First-principles data

formula; space group; expt.; method; computed direct band gap [eV]
Mo4Se5Te3; No. 6; -; r2SCAN+D3(BJ)-ATM; 1.066
MgPbSSe; No. 160; -; r2SCAN+SOC; 1.357
wurtzite InN; P63mc; band gap = 0.7 eV (300 K, direct); HSE06; 0.729
LaAlO3; No. 156; LaAlO3 (R-3c): band gap = 5.6 eV (single crystal, optical measurement); PBE0@PBE; 4.748